According to PBE, Re2MoO9 in P4/mmm ((001) in-plane biaxial strain of +1.2%) has an εzz (z normal to the (001) plane) of -0.191 %.
According to PBE, H2TaNbO6 in R3 (remark: doubtful) has a hole conductivity effective mass (directional harmonic mean) of 2.183 m₀.
According to PBE, SnAs2S2Te2 in I-4m2 has a V/N of 25.8 Å³ per atom.
At the PBE+D3(BJ) level, NbW3S8 in Pmm2 shows a density of states N(E) averaged over approximately EF ± 0.4 eV of 0.228 states/eV per atom.
According to PBEsol, Cs6CuAgO2 in P-6m2 (-0.5% biaxial strain in the (0001) plane) has a calculated Eg of 1.51 eV.
According to PBE, Nb2MoVO8 in Cmm2 (remark: not the ground state; doubtful: the run may have ended in a false, metastable or unconverged electronic or spin state) has a density of states N(E) averaged over approximately EF ± 0.4 eV of 0.556 states/eV per atom, a spin polarization near EF of 2.73 % and a maximum site-projected spin moment of 0.080 μ_B.
At the HSE06@PBE level, CsRbPt3S4 in Cmmm shows a calculated Eg of 2.54 eV.
At the PBEsol level, chalcopyrite CdSnP2 (constrained to the CdSnAs2 lattice) shows an average nearest-neighbor distance of 2.617 Å and an average P-site bond length (4 nearest neighbors) of 2.631 Å.
As measured, ZrSiO4 (zircon, I41/amd) has a formation enthalpy of -2033.4 kJ/mol (298 K). According to AM05, ZrSiO4 in F-43m has an E_f of -2.92 eV/atom.
At the vdW-DF level, SbI4 in Imma (remark: doubtful) shows a density of states N(E) averaged over approximately EF ± 0.4 eV of 0.764 states/eV per atom.
In the lab, Co (Fm-3m) shows a density of 8.8 g/cm³ (fcc, 298 K) and a = 3.55 Å (β, fcc). At the PBEsol level, beta-Co shows a ρ of 9.392 g/cm^3, an average nearest-neighbor distance of 2.452 Å, a unit-cell parameter a of 3.467 Å and an average Co-site bond length (12 nearest neighbors) of 2.452 Å.
According to LDA, Sn2S2SeTe in P3m1 (remark: doubtful: it includes the strain energy of another functional's geometry) has an E_f of -0.31 eV/atom.
At the PBEsol level, In2CoNiBi2 in R3m (+0.75% [0001] uniaxial strain) shows a unit-cell parameter a of 4.417 Å, a c-axis lattice parameter of 22.39 Å, a ρ of 10.08 g/cm^3, an average nearest-neighbor distance of 2.669 Å, a shortest Ni–neighbor distance in the first coordination shell of 2.664 Å and a distance from nickel to the furthest atom in its first coordination sphere of 2.963 Å.
When RbBr (Fm-3m) is measured, the volume is 40.65 Å³/atom (diffraction). According to PBE, rocksalt RbBr in Fm-3m has a V/N of 43.2 Å³ per atom.
At the rev-vdW-DF2 level, NbMoPt6 in P-6m2 (-1% [0001] uniaxial strain) shows a density of states N(E) averaged over approximately EF ± 0.2 eV of 0.641 states/eV per atom, an energy difference ΔE with respect to the unstrained lattice of 1.620 meV atom⁻¹ and a uniaxial stress σ (positive in tension) of -3.515 GPa.
According to rVV10, MoReTe4 in P-6m2 has an E_f of 0.05 eV/atom.